Simulation summary

Task: estimate the PBE result for a sheet of rhombohedral Pt2STe (R3m) (3-layer stack).
Answer: density of states within about 0.2 eV of the Fermi level 0.519 states/eV per atom

Task: estimate the PBE result for the (11-20) surface of hexagonal BaAu2 (P6/mmm) (7.2 Å thick) (remark: doubtful: it includes the strain energy of another functional's geometry).
Answer: surface energy 0.60 J/m2

Q: What does LDA give for the (11-20) surface of Hg2AsI (R3m) (9.0 Å film)?
A: The electron affinity is 4.11 eV.

Task: estimate the PBE result for the (010) surface of orthorhombic Au2O3 (Fdd2) (12.8 Å thick).
Answer: electron affinity 6.24 eV

Q: What does PBE give for N substituting for C (next to 3 Si and 1 V) in Ta2VSi3C6 (P3m1) (4.17% N) (remark: doubtful)?
A: The net spin moment of the cell is 1.181 μB.

Task: estimate the r²SCAN result for the (11-20) surface of hexagonal VMoN2 (P-6m2) (4.2 Å thick).
Answer: density of states within about 0.2 eV of the Fermi level 0.586 states/eV per atom

Task: estimate the PBE result for Lu substituting for Sr in cubic SrTiO3 (Pm-3m) (25% Lu).
Answer: lattice constant a 3.919 Å, mean distance from the doped site to its 12 nearest neighbours 2.713 Å and change in volume per atom -1.362 %

Q: What does PBEsol give for the V_Ta[0] defect (site 2 of 2) in tetragonal Ta3TiC4 (P4/mmm) (supercell size: 32 atoms)?
A: The density of states within about 0.4 eV of the Fermi level is 0.283 states/eV per atom.

Q: What does PBE+D3(BJ) give for the V_Se[0] defect (site 2 of 3) in trigonal TaWSSe3 (P3m1) (supercell size: 24 atoms)?
A: The density of states within about 0.4 eV of the Fermi level is 0.431 states/eV per atom.

Q: What does PBEsol give for the (001) surface of orthorhombic BaBr2 (Pnma) (14.8 Å film)?
A: The calculated band gap is 4.35 eV.

Task: estimate the r²SCAN result for monoclinic Ni2Cu3Au3 (P2/m).
Answer: volume 13.5 Å³/atom

Task: estimate the PET-OMat-S+D3(BJ) (machine-learned potential) result for ferroelectric LiNbO3 (R3c).
Answer: volume 10.7 Å³/atom
Experiment gives it a volume of 10.62 Å³/atom (293 K, diffraction).

Q: What does r2SCAN+rVV10 give for ZrSeTe (P3m1)?
A: The calculated band gap is 0.00 eV.

Task: estimate the PBE result for the Ge_i[0] defect in monoclinic SnSi6Ge7 (Cm) (42-atom supercell, referenced to the pure elements).
Answer: formation energy 2.45 eV

Q: What does PBE give for the (11-20) surface of CuPt-ordered Ga2AsSb (R3m) (6.2 Å film)?
A: The ionization potential is 4.63 eV.

Q: What does SevenNet-0 (machine-learned potential) give for rhombohedral In3ScO6 (R3)?
A: The volume is 13.0 Å³/atom.

Task: estimate the r²SCAN result for the Li_Cu defect in S-MgCuAl2 (12.5% Li-doped).
Answer: lattice constant a 3.998 Å, lattice constant b 9.243 Å, lattice constant c 7.066 Å, mean distance from the doped site to its 9 nearest neighbours 2.645 Å and change in volume per atom 0.888 %

Task: estimate the WC result for tetragonal Fe2PtNi3 (P4/mmm) (remark: doubtful: it includes the strain energy of another functional's geometry).
Answer: formation energy -0.04 eV/atom

Q: What does PBEsol give for the I_Te defect (site 2 of 2) in rhombohedral Ge2TeSe (R3m) (sublattice concentration 1/8)?
A: The substitution energy is 0.39 eV.

Q: What does r²SCAN give for Hf substituting for Th in ThCr2Si2 (I4/mmm) (1 in 5)?
A: The density of states within about 0.4 eV of the Fermi level is 0.487 states/eV per atom, the net spin moment of the cell is 0.000 μB and the largest spin moment on one atom is 2.706 μB.

Q: What does PBE give for zinc-blende AlAs (F-43m)?
A: The longitudinal speed of sound in a polycrystal is 5.792 km/s, the transverse speed of sound in a polycrystal is 3.331 km/s and the elastic Debye temperature is 384.2 K.
Experiment gives it a longitudinal speed of sound of 5.7 km/s (approximate, derived from GaAs/AlAs superlattice line frequencies with elastic model, along growth axis, Raman folded acoustic phonons) and a Debye temperature of 417 K (cubic, 300 K).

Q: What does PBE give for tetragonal GeSe2 (I-42d)?
A: The volume is 29.4 Å³/atom.

Q: What does PBE+U give for a sheet of CdMnBr4 (remark: doubtful)?
A: The electron effective mass is 0.46 m_e.

Task: estimate the LDA result for the (10-10) surface of WTiC2 (R-3m) (4.4 Å film).
Answer: work function 4.76 eV

Task: estimate the PBE result for a (100) film of TiGa3 (about 8 Å thick, with Si for the outermost Ga).
Answer: density of states within about 0.2 eV of the Fermi level 0.451 states/eV per atom

Task: estimate the rVV10 result for a sheet of Ge2SSe (Pmc21) (1 layer) (remark: doubtful).
Answer: electron effective mass 0.27 m_e

Q: What does PBEsol give for tetragonal K2PdH4 (I4/mmm)?
A: The lattice constant a is 3.763 Å and the lattice constant c is 17.97 Å.

Q: What does PBEsol give for MnP (Pnma)?
A: The volume is 11.5 Å³/atom.
In experiments on it, the volume is 12.34 Å³/atom (diffraction).

Task: estimate the LDA result for the (11-20) surface of CdHgTe2 (P3m1) (6.9 Å film).
Answer: calculated band gap 1.36 eV

Task: estimate the LAK result for the (110) surface of orthorhombic SnSSe (Imma) (8.0 Å thick).
Answer: electron affinity 4.89 eV

Task: estimate the PBE result for a (110) film of SrHg (thickness: approx. 8 Å).
Answer: work function 2.82 eV

Task: estimate the PBE+D3(BJ) result for a neutral H interstitial in 2H-PbI2 (P-3m1) (under -0.75% of biaxial strain in the (0001) plane, 27-atom cell).
Answer: largest shift of a host atom 0.312 Å